[DFT-HSE06] AlN (space group F-43m): calculated band-gap energy = 4.6 eV; vs experimental value: band gap = 5.34 eV (zincblende)
[DFT (LDA)] AlAs2B3P2 (space group R3m), neutral aluminum-on-arsenic antisite (Al_{As}) (3-fold site), 32-atom host supercell, chemical potentials taken from the elemental phases: E_form = 2.2 eV
[DFT-r2SCAN] MnMoO4 (space group P2/c), neutral molybdenum vacancy (V_{Mo}), 24-atom supercell (remark: not the ground state): mean outward NN displacement Δr around the defect = 0.050 Å, maximum host-atom displacement Δr_max = 0.304 Å
[DFT-r2SCAN] Os (space group P63/mmc), (11-20) surface, 12.4 Å film: specific surface energy = 4.5 J m-2
[revPBE] B2 CdSr: V/N = 35 Å³/atom; vs experimental value: volume = 32.07 Å³/atom (diffraction)
[DFT (LDA)] BiSSb3Se5 (space group Pm) (remark: doubtful: it includes the strain energy of another functional's geometry): enthalpy of mixing ΔH_mix from the Cm end members BiSb3Se6 and BiSb3S6 = 7.983 meV per atom
[DFT-PBEsol] AlInN5Sc3 (space group I4mm): lattice constant a = 3.145 Å, cell parameter along the c axis = 22.21 Å
[DFT-PBEsol] Al2NiRu (space group P4/mmm), neutral ruthenium vacancy (V_{Ru}), (001) biaxial strain ε = -3%, 32-atom cell, relative to the pure elements: E_form = 1.8 eV
[WC] CHgSeSi, two-dimensional (2D) nanosheet, at an in-plane biaxial strain of +1.5%: N(E) within ~0.4 eV of EF = 0.354 states/eV per atom
[DFT-PBE] Sn3Ge5 (space group P3m1), P substituting for Ge (site 2 of 5), 20% P: calculated occupied-unoccupied gap = 0.000 eV
[LAK] Hg2STe (space group R3m): N(E) within ~0.4 eV of EF = 0.058 states/eV per atom
[WC] TiW4 (space group C2/m), (100) surface, 12.9 Å film: N(E) within ~0.2 eV of EF = 0.702 states/eV per atom
[DFT (LDA)] NbO4Zr (space group P-4m2): lattice constant a = 3.517 Å, cell parameter along the c axis = 4.992 Å
[DFT-PBEsol] GeN4Si2 (space group Pm), carbon at the nitrogen position (C_{N}) (site 3 of 8), substituted fraction x = 1/16: substitutional energy = 3.5 eV
[PET-OMAD-S (machine-learned potential)] Pd4Se3Te5 (space group R3): V/N = 22 Å³/atom
[DFT-r2SCAN] Au3Cu3Ni2 (space group P2/m): V/N = 14 Å³/atom
[DFT-PBE] AlGaPSb (space group R3m), neutral gallium-on-aluminum antisite (Ga_{Al}), 28-atom host supercell, chemical potentials taken from the elemental phases: E_form = 0.3 eV
[DFT-PBE] In2LaN3 (space group P-3m1), neutral nitrogen interstitial (N_{i}), 24-atom host supercell, chemical potentials taken from the elemental phases (remark: doubtful: it includes the strain energy of another functional's geometry): E_form = 2.8 eV
[DFT (LDA)] Re3MoO12 (space group Cmmm): N(E) within ~0.4 eV of EF = 0.194 states/eV per atom
[revPBE+D3] β-Si3N4 (space group P63/m), S substituting for N (site 1 of 2), 1 in 24: M_tot per cell = 1 Bohr magnetons, maximum local spin moment = 0.160 Bohr magnetons
[DFT (LDA)] Al2GaInO6(10-10) surface (space group P-3m1), d_slab = 5.4 Å: calculated direct band gap = 1.759 eV
[PBE+D2] B3P2Sb (space group P3m1): calculated direct band gap = 1.488 eV
[DFT-PBEsol] LaCoSi (space group P4/nmm): magnetization M = 0.1 μB/atom
[SevenNet-l3i5 (machine-learned potential)] Ga6NbTa (space group C2/m), neutral gallium vacancy (V_{Ga}) (next to 8 Ga, 1 Nb and 3 Ta), 24-atom host supercell, chemical potentials taken from the elemental phases: E_form = 1.1 eV
[DFT-PBEsol] Be4NiSi (space group F-43m), neutral beryllium-on-silicon antisite (Be_{Si}), 24-atom supercell: mean outward NN displacement Δr around the defect = -0.011 Å, maximum host-atom displacement Δr_max = 0.024 Å
[PET-OMat-S (machine-learned potential)] wurtzite AlP (space group P63mc): elastic stiffness coefficient c44 = 39.20 GPa
[PBE+D3(BJ)] MoS4Ta (space group P-6m2), iodine at the sulfur position (I_{S}) (next to 3 Ta), substituted fraction x = 1/16: N(E) within ~0.4 eV of EF = 0.252 states/eV per atom
[DFT-r2SCAN] Cs2FI (space group P4/mbm), Te substituting for I, 1 in 8: lattice constant a = 8.917 Å, cell parameter along the c axis = 4.181 Å, mean dopant–neighbour distance over the 14 closest atoms = 4.176 Å, atomic volume change ΔΩ/Ω0 = 0.478 %
[DFT-HSE06] M'-type O4TaY, neutral yttrium-on-tantalum antisite (Y_{Ta}), 24-atom supercell: calculated width of the largest electronic gap close to EF = 3.553 eV, calculated occupied-unoccupied gap = 1.947 eV, M_tot per cell = 2 Bohr magnetons, maximum local spin moment = 0.580 Bohr magnetons; vs experimental value: O4TaY (P2/c): optical gap = 5.1 eV (at an unstated temperature, from absorption and luminescence, on a powder)
[PBE0@PBE] CsLiO4S (space group P63), neutral oxygen interstitial (O_{i}), 28-atom supercell: calculated width of the largest electronic gap close to EF = 6.882 eV, calculated occupied-unoccupied gap = 6.882 eV
[PBE0@PBE] CdTe (space group P3m1): calculated width of the largest electronic gap close to EF = 2.327 eV, calculated occupied-unoccupied gap = 2.327 eV; vs experimental value: CdTe (zincblende, F-43m): band gap = 1.4 eV
[DFT-PBEsol] alpha-CsI3Sn (space group Pm-3m): formation enthalpy = -1.1 eV atom⁻¹